Task: estimate the PET-OMAD-S (machine-learned potential) result for zinc-blende aluminium antimonide.
Answer: volume 29.1 Å³ per atom
As measured, AlSb (F-43m) has a volume of 28.86 Å³/atom (diffraction).

Q: What does r2SCAN meta-GGA give for Zr₂TiGeO₈ in Cm?
A: The volume is 13.2 Å³ per atom.

Task: estimate the MACE-MPA-0 (machine-learned potential) result for Hf₂ZrVO₈ in Cmmm ((001) biaxial strain, ε = -2.4%).
Answer: volume 12.0 Å³ per atom

Task: estimate the DFT (PBE) result for SnSi₃C₄ in P3m1 ((0001) biaxial strain, ε = +2%).
Answer: volume 12.3 Å³ per atom

Task: estimate the SevenNet-0 (machine-learned potential) result for SbS in P63/mmc.
Answer: volume 22.9 Å³ per atom

Q: What does PET-OMAD-S (machine-learned potential) give for Zr₂GeSiO₈ in Pmmm?
A: The volume is 10.9 Å³ per atom.

Task: estimate the DFT (PBE) result for PrNiIn₄ in Cmcm.
Answer: volume 23.1 Å³ per atom

Task: estimate the rev-vdW-DF2 result for Zr₂S₃Te in Pmn2₁ ((010) biaxial strain, ε = -3%).
Answer: volume 23.6 Å³ per atom

Q: What does DFT (PBE) give for MgCoCu₂ in P4̄2m?
A: The volume is 13.2 Å³ per atom.

Q: What does SevenNet-l3i5+D3(BJ) (machine-learned potential) give for Cd2HfGeO6 in R3 (at 4 GPa) (remark: doubtful)?
A: The volume is 11.4 Å³ per atom.

Q: What does PET-OMat-S (machine-learned potential) give for Ni₂HfTiO₆ in R3 ((0001) biaxial strain, ε = +1.6%)?
A: The volume is 11.1 Å³ per atom.

Task: estimate the PET-OMAD-S (machine-learned potential) result for Ag₆AsPS₆ in R3.
Answer: volume 20.2 Å³ per atom

Task: estimate the PET-OMAD-S (machine-learned potential) result for TiMoN₂ in P6₃/mmc.
Answer: volume 9.6 Å³ per atom

Task: estimate the MACE-MPA-0 (machine-learned potential) result for Hf₂SnGeO₈ in Cmmm ((001) biaxial strain, ε = +1%).
Answer: volume 12.1 Å³ per atom

Task: estimate the PET-OMat-S (machine-learned potential) result for Au₂PdInSn₄ in P2/m.
Answer: volume 24.5 Å³ per atom

Task: estimate the PET-OMAD-S (machine-learned potential) result for Ta3CN2 in C2/m (+0.5% uniaxial strain along [100]).
Answer: volume 10.7 Å³ per atom